Calculated properties

formula	space group	functional	result	experiment
Zn2In2S5	R3m	r2SCAN and r2SCAN+rVV10	high-frequency dielectric constant 7.21; ionic part of the relative permittivity 5.11; RI 2.69; optical birefringence 0.159; normal-incidence reflectivity from ε∞ 0.209; electronic part of the polarisability (αel) 31.6 Å³ per formula unit	-
Na5CuO2S	P4/mmm	HSE06	high-frequency dielectric constant 3.02; RI 1.74; optical birefringence 0.009; normal-incidence reflectivity from ε∞ 0.072; electronic part of the polarisability (αel) 15.9 Å³ per formula unit	-
Ca2InAlO5	Cmc2_1	r²SCAN	high-frequency dielectric constant 3.61; ionic part of the relative permittivity 10.6; RI 1.90; optical birefringence 0.056; normal-incidence reflectivity from ε∞ 0.096; electronic part of the polarisability (αel) 12.1 Å³ per formula unit	-
Rb3BiO3	P2_13	HSE06	high-frequency dielectric constant 2.96; RI 1.72; optical birefringence 0.000; normal-incidence reflectivity from ε∞ 0.070; electronic part of the polarisability (αel) 16.0 Å³ per formula unit	-
Na4FeO3	Cc	HSE06	high-frequency dielectric constant 2.98; RI 1.73; optical birefringence 0.084; normal-incidence reflectivity from ε∞ 0.071; electronic part of the polarisability (αel) 11.2 Å³ per formula unit	-
Cs3PO4	Pnma	r²SCAN	high-frequency dielectric constant 2.70; ionic part of the relative permittivity 5.78; RI 1.64; optical birefringence 0.011; normal-incidence reflectivity from ε∞ 0.059; electronic part of the polarisability (αel) 15.3 Å³ per formula unit	-
CrZrTaO6	P4_2nm	r2SCAN+U and HSE06	high-frequency dielectric constant 4.76; ionic part of the relative permittivity 21.9; RI 2.18; optical birefringence 0.128; normal-incidence reflectivity from ε∞ 0.138; electronic part of the polarisability (αel) 13.8 Å³ per formula unit	-
Cs2CeCl6	P-3m1	r2SCAN and r2SCAN+rVV10	high-frequency dielectric constant 3.14; ionic part of the relative permittivity 3.37; RI 1.77; optical birefringence 0.046; normal-incidence reflectivity from ε∞ 0.077; electronic part of the polarisability (αel) 28.3 Å³ per formula unit	-
La3MgAlSe7	P6_3	HSE06	high-frequency dielectric constant 6.80; RI 2.61; optical birefringence 0.015; normal-incidence reflectivity from ε∞ 0.199; electronic part of the polarisability (αel) 48.7 Å³ per formula unit	-
BaMg2(PO4)2	R-3	r²SCAN	high-frequency dielectric constant 2.74; ionic part of the relative permittivity 6.07; RI 1.66; optical birefringence 0.002; normal-incidence reflectivity from ε∞ 0.061; electronic part of the polarisability (αel) 13.8 Å³ per formula unit	-
rhombohedral BN	-	HSE06	high-frequency dielectric constant 3.79; RI 1.95; optical birefringence 0.477; normal-incidence reflectivity from ε∞ 0.103; electronic part of the polarisability (αel) 2.03 Å³ per formula unit	BN (cubic, F-43m): electronic permittivity = 4.5 (300 K), refractive index = 2.12; BN (hexagonal layered (hBN), P63/mmc): size of the birefringence = 0.9 (single crystal, at 250 nm, optically negative, imaging spectroscopic ellipsometry)
double perovskite Sr2CaIrO6	-	r2SCAN and HSE06	high-frequency dielectric constant 4.74; ionic part of the relative permittivity 11.5; RI 2.18; optical birefringence 0.042; normal-incidence reflectivity from ε∞ 0.137; electronic part of the polarisability (αel) 18.2 Å³ per formula unit	-